{"compound": "C4H10Se", "space_group": "P1", "method": "r2SCAN+D3(BJ)", "electron effective mass [m_e]": 1.15}
{"compound": "SSc₂SeTe", "space_group": "No. 6", "method": "DFT (LDA)", "remark": "doubtful: the gap is so narrow that the bands may be inverted", "hole effective mass (harmonic mean over directions) [m_e]": 0.305}
{"compound": "Ba₃O₈Si₂Sr", "space_group": "No. 38", "method": "MACE-MPA-0 (machine-learned potential)", "remark": "without LO-TO splitting", "highest phonon wavenumber at q = 0 (without LO–TO splitting) [cm-1]": 645}
{"compound": "LaFCl2", "space_group": "P63/mmc", "system": "+1.6% biaxial strain in the (0001) plane, other dimensions held", "method": "r2SCAN+D3(BJ)", "strain energy per atom [meV per atom]": 5.506, "mean in-plane stress σ∥ (positive = tensile) [GPa]": 2.501}
{"compound": "PtZn7Cd", "space_group": "Fmm2", "method": "HSEsol", "atomic volume [Å3/atom]": 14.7}
{"compound": "Al₂Mg₃O₆", "space_group": "No. 160", "method": "optPBE-vdW", "electron effective mass [m_e]": 0.36}
{"compound": "Bi₃S₂SbTe₄", "space_group": "No. 160", "system": "-1.2% biaxial strain parallel to (0001)", "method": "HSE06+D3", "calculated E_gap [eV]": 1.15}
{"compound": "CuInGa4Se8", "space_group": "P-42m", "method": "DFT-PBEsol", "electron effective mass [m_e]": 0.08}
{"compound": "MgAuZn2Ge", "space_group": "I4mm", "method": "DFT-r2SCAN", "calculated E_gap [eV]": 0.00}
{"compound": "Al₄CoGd₂Si₂", "space_group": "No. 139", "measured": "a = 4.11, c = 19.415 Å (295 K, powder X-ray diffraction)", "method": "DFT-PBEsol", "a [Å]": 4.069, "length of lattice vector c [Å]": 19.32, "crystal density [g/cm³]": 5.582, "mean nearest-neighbor separation [Å]": 2.592, "smallest first-neighbour distance of aluminum [Å]": 2.408, "maximum distance from Al to its first-shell neighbors [Å]": 3.067}
{"compound": "CuF₆InLi₂", "space_group": "No. 146", "method": "SevenNet-0 (machine-learned potential)", "stiffness matrix element C44 [GPa]": 9.14, "Poisson's ratio (Hill)": 0.368, "longitudinal sound speed in the polycrystalline material [km s⁻¹]": 3.892, "S-wave velocity of the polycrystalline material [km s⁻¹]": 1.776, "Debye temperature from elastic constants [K]": 261.4}
{"compound": "Al₈Eu₂Ge₃Rh₂Si", "space_group": "No. 107", "method": "SOGGA", "net spin moment [μ_B/atom]": 0.85}
{"compound": "Ca₆Cl₆O₂S", "space_group": "No. 162", "method": "r2SCAN+D3(BJ)-ATM", "electron effective mass [m_e]": 0.84}
{"compound": "O₂Sn", "space_group": "No. 122", "measured": "O2Sn (P42/mnm): band gap 3.6 eV (300 K, optical)", "method": "DFT-PBEsol", "calculated direct band gap [eV]": 2.360}
{"compound": "FeIrNbNi", "space_group": "No. 47", "system": "-4.5% biaxial strain parallel to (001)", "method": "PET-OMat-S (machine-learned potential)", "atomic volume [Å3/atom]": 12.9}
{"compound": "TaTiCo6", "space_group": "I4mm", "method": "DFT-r2SCAN", "remark": "doubtful", "ΔHf [eV per atom]": -0.12}
{"compound": "SZr", "space_group": "No. 194", "method": "DFT-PBEsol", "ΔHf [eV per atom]": -1.74}
{"compound": "Zr2Ni4ZnAl", "space_group": "P-3m1", "method": "DFT-r2SCAN", "bulk modulus B0 [GPa]": 159}
{"compound": "N₃W₂Zr₂", "space_group": "No. 12", "method": "HISS", "atomic volume [Å3/atom]": 12.1}
{"compound": "Ba₆HfO₁₄Zr₃", "space_group": "No. 38", "method": "M06", "calculated direct band gap [eV]": 5.619}
{"compound": "Rb3BiAs6Se12", "space_group": "P-3", "system": "on the lattice of K3BiAs6Se12", "method": "r2SCANh", "calculated E_gap [eV]": 2.33}
{"compound": "La₆O₆S₂Se", "space_group": "No. 162", "method": "DFT-PBEsol", "ΔHf [eV per atom]": -3.22}
{"compound": "Ba₃Cl₂O₅Tb₂", "space_group": "No. 139", "system": "-1.2% biaxial strain parallel to (110)", "method": "DFT-r2SCAN", "net spin moment [μ_B/atom]": 1.00}
{"compound": "Cd₄O₅Zn", "space_group": "No. 160", "system": "at 8 GPa", "method": "DFT-HSE06", "remark": "doubtful: the result may have an error that comes from the set-up or the analysis", "threshold energy for strong absorption (10 per micrometer) [eV]": 1.589}
{"compound": "Nb₂O₇Sn₂", "space_group": "No. 12", "measured": "Nb2O7Sn2 (Fd-3m): band gap 2.3 eV (powder, diffuse reflectance absorption edge)", "method": "DFT-r2SCAN", "calculated E_gap [eV]": 1.88}
{"compound": "CO2-III", "space_group": "Cmce", "system": "at 0.5 GPa", "method": "HSE06+D3", "remark": "doubtful: two programs disagree under rVV10", "unit-cell parameter b [Å]": 4.882, "(V − V0)/V0 [%]": -5.287}
{"compound": "Mg₄SSn₂Te₅", "space_group": "No. 156", "method": "MACE-MPA-0 (machine-learned potential)", "modulus of rigidity (Hill average) [GPa]": 22.52, "Hill Young's modulus EH [GPa]": 57.38, "stiffness matrix element C11 [GPa]": 69.64, "stiffness matrix element C12 [GPa]": 27.17, "stiffness matrix element C13 [GPa]": 29.04, "stiffness matrix element C33 [GPa]": 70.67}
{"compound": "Co₇Fe₂", "space_group": "No. 162", "method": "PBEsol+SOC", "density of states within about 0.2 eV of the Fermi energy [states/eV per atom]": 1.057, "max. atomic spin moment ms [μB]": 2.427, "maximum magnitude of the site-projected orbital moment [μB]": 0.076}
{"compound": "C₁₂H₃₀I₄N₂", "space_group": "No. 12", "method": "DFT-PBEsol", "calculated E_gap [eV]": 2.15}
{"compound": "BiGeSbTe₄", "system": "isolated sheet", "method": "DFT (LDA)", "remark": "doubtful", "electron affinity χ [eV]": 5.10}
{"compound": "CaGe₂O₇Ti", "space_group": "No. 5", "system": "-1% biaxial strain parallel to (001)", "method": "MACE-MPA-0 (machine-learned potential)", "atomic volume [Å3/atom]": 12.7}
{"compound": "MgCd2Zn2O5", "space_group": "C2221", "method": "TPSS", "electron effective mass [m_e]": 0.14}